Calculated properties

MACE-MPA-0 (machine-learned potential) run on anatase-type tin dioxide finished: V/N = 14.1 Å3/atom; vs measured: SnO2 (P42/mnm): volume 11.92 Å³/atom (diffraction)
SevenNet-l3i5 (machine-learned potential) run on Ga1 Li1 S1 Te1 [P3m1] finished: V/N = 21.1 Å3/atom
MACE-MPA-0 (machine-learned potential) run on quartz-type germanium dioxide, ε_[11-20] = -0.75%, uniaxial finished: V/N = 14.3 Å3/atom; vs measured: unstrained GeO2 (P3221): volume 13.53 Å³/atom (diffraction)
PBE run on Hf1 O9 Pb3 Ti2 [Cmmm] finished: V/N = 13.2 Å3/atom
LDA run on CdHg2Te3 [P3m1] finished: V/N = 34.1 Å3/atom
PBE+D3(BJ) run on Bi1 Sb3 Se3 Te3 [R3m] finished: V/N = 29.2 Å3/atom
PET-OMAD-S (machine-learned potential) run on YScAl2N4 [Pmm2] finished: V/N = 10.6 Å3/atom
PBEsol run on Fe4 Gd1 Sc1 [F-43m], under an applied pressure of 3 GPa (remark: not the ground state) finished: V/N = 13.9 Å3/atom
MACE-MPA-0 (machine-learned potential) run on Ba2 La1 Nb1 O6 [P4/mmm] finished: V/N = 17.1 Å3/atom; vs measured: Ba2 La1 Nb1 O6 (C2/m): volume 15.61 Å³/atom (300 K, diffraction)
PBEsol run on titanium orthosilicate [F-43m], under an applied pressure of 4 GPa finished: V/N = 20.0 Å3/atom
rigid-ion Morse (force field) run on magnesium aluminate spinel, (001) in-plane biaxial strain of -0.5% finished: V/N = 9.4 Å3/atom; vs measured: unstrained MgAl2O4 (Fd-3m): volume 9.42 Å³/atom (diffraction)
MACE-MPA-0 (machine-learned potential) run on Ge1 Ni2 Si1 [Pmm2] finished: V/N = 12.4 Å3/atom